First-principles data

## cubic PbTaO3 (Pm-3m, no. 221)
PBE results
average DOS within approximately ±0.2 eV of the Fermi level: 0.440 states/eV per atom

## cubic titanium dioxide (TiO2) (Fd-3m, no. 227)
PBE results
mean atomic volume: 24.6 Å³/atom
lab value: TiO2 (P42/mnm): volume = 10.41 Å³/atom (diffraction)

## orthorhombic La2LuAl3O9 (Cmmm, no. 65), at 3 GPa
LAK results
calculated smallest valence-to-conduction band gap at the same k-point: 4.337 eV

## tetragonal TaTiC2 (P4/mmm, no. 123)
WC results
mean atomic volume: 10.5 Å³/atom

## Li2CuS2 (P-4m2), P-4m2 order with 33% unlike pairs
vdW-DF2 results
remark: doubtful
average DOS within approximately ±0.4 eV of the Fermi level: 0.657 states/eV per atom

## hexagonal SbNbTe4 (P-6m2, no. 187)
PBE+D3(BJ) results
E_form: -0.14 eV atom⁻¹

## K2SeBr6 (Fm-3m), +0.5% biaxial strain in the (001) plane
PBEsol results
remark: doubtful
direction-averaged hole mass m_h (harmonic mean): 0.956 m0

## orthorhombic sodium germanate (Na2GeO3) (Cmc2_1, no. 36)
r2SCAN results
conduction-band effective mass: 0.43 m0

## trigonal ScGe2SbSe5 (P3m1, no. 156)
rev-vdW-DF2 results
calculated smallest valence-to-conduction band gap at the same k-point: 0.652 eV

## tetragonal PtZnO2 (P4/nmm, no. 129), -1.5% biaxial strain in the (001) plane
SCAN results
calculated bandgap: 1.32 eV

## trigonal Pb2SnS3 (P-3m1, no. 164)
r2SCAN results
bulk elastic modulus: 58 GPa

## MgAu2Al (P63/mmc)
PBE results
mean atomic volume: 18.4 Å³/atom

## MnFePtNi (Pmmm)
TPSS results
remark: not the ground state
total magnetic moment per atom: 1.45 μ_B/atom

## MoGeSi (I4mm)
SevenNet-0 (machine-learned potential) results
Voigt–Reuss–Hill shear modulus: 54.05 GPa
Young's modulus E in the Hill approximation: 148.1 GPa
single-crystal elastic constant C11: 240.9 GPa
single-crystal elastic constant C12: 151.1 GPa
single-crystal elastic constant C13: 149.3 GPa
single-crystal elastic constant C33: 358.1 GPa

## triclinic LaW2MnO8 (P-1, no. 2)
PBE+U results
unit-cell parameter a: 7.317 angstrom
lattice parameter b: 7.634 angstrom
unit cell dimension c: 7.768 angstrom

## HfSSe (P3m1)
PBE+D3(BJ) results
Voigt–Reuss–Hill shear modulus: 27.43 GPa
Young's modulus E in the Hill approximation: 66.36 GPa
single-crystal elastic constant C11: 132.2 GPa
single-crystal elastic constant C12: 25.50 GPa
single-crystal elastic constant C13: 8.59 GPa

## orthorhombic MgCd3Se4 (Amm2, no. 38)
PBE results
ρ: 4.839 g/cm³
mean nearest-neighbor separation: 2.642 angstrom
unit-cell parameter a: 4.354 angstrom
lattice parameter b: 8.695 angstrom
unit cell dimension c: 12.28 angstrom
average distance from the Se site to its 4 nearest neighbors: 2.663 angstrom

## tetragonal HfVO4 (P4/mmm, no. 123)
r2SCAN results
ρ: 8.322 g/cm³
mean nearest-neighbor separation: 2.099 angstrom
unit-cell parameter a: 3.464 angstrom
unit cell dimension c: 4.878 angstrom
average distance from the V site to its 8 nearest neighbors: 2.089 angstrom

## hexagonal Zn2InAlO5 (P6_3/mmc, no. 194), +1% biaxial strain in the (0001) plane
PBEsol results
lowest ω_opt(Γ) (< 0 if imaginary): 39.19 1/cm
mean high-frequency relative permittivity: 4.272
long-wavelength index of refraction (isotropic average): 2.067
linear birefringence (e-ray index minus o-ray index): -0.038

## WCrSe4 (P-6m2)
PBE results
calculated bandgap: 0.30 eV

## orthorhombic SI (Aea2, no. 41)
r2SCAN+rVV10 results
direction-averaged hole mass m_h (harmonic mean): 0.644 m0

## orthorhombic RuPdPtNi (Pmmm, no. 47), on the lattice of RuCoPtNi
PBEsol results
total magnetic moment per atom: 0.00 μ_B/atom

## trigonal Mg8S4Se3Te (P3m1, no. 156)
HSE06@PBE results
calculated smallest valence-to-conduction band gap at the same k-point: 2.011 eV

## Ga3N2P (P3m1)
PBE results
remark: doubtful: it includes the strain energy of another functional's geometry
E_form: -0.16 eV atom⁻¹